Calculated properties

In experiments on LaNbO4 (monoclinic fergusonite, C2/c), the band gap is 4.35 eV (powder, UV-vis diffuse reflectance). Within PBE0, scheelite lanthanum niobate is found to have a calculated E_gap of 6.7 eV. cubic NeCs₂PdBr₆ (Fm3̄m) was studied in r2SCAN+rVV10, where its net magnetization equals 0.0 μB per atom. CdP2 (Pna21) was studied in derived from G₀W₀@r2SCAN (with r2SCAN's spin-orbit coupling added), where its calculated absolute difference between the G0W0+SOC band gap and 1.7 eV equals 0.45 eV. Within r2SCAN, rhombohedral Ag₂GeWO₆ (R3̄) is found to have a density of 8.64 g/cc, a decomposition energy ΔEd (compound minus competing phases) of 111 meV per atom and an energy of cohesion of 4.88 eV per atom. orthorhombic LuYS₃ (Imm2) was studied in r2SCAN+rVV10, where its effective hole mass mh* along the direction of largest mass equals 1.09 mₑ, its vertical energy spacing from the valence band edge to the next band below equals 0.10 eV, its minimum energy separation to the next conduction band for states near the CBM equals 1.62 eV and its smallest energy separation to the next band among states near the valence band maximum equals 0.05 eV. TlP2ON3 (Ima2) was studied in HSE06, where its calculated direct band gap equals 4.51 eV. trigonal Cu₃GaBr₂Cl₄ (P31m) was studied in r2SCAN+D4, where its density equals 3.88 g/cc and its decomposition energy ΔEd (compound minus competing phases) equals 62 meV per atom. trigonal KLi₂ThP₂ (P3̄m1) was studied in r2SCAN, where its formation energy per atom equals -1.0 eV per atom.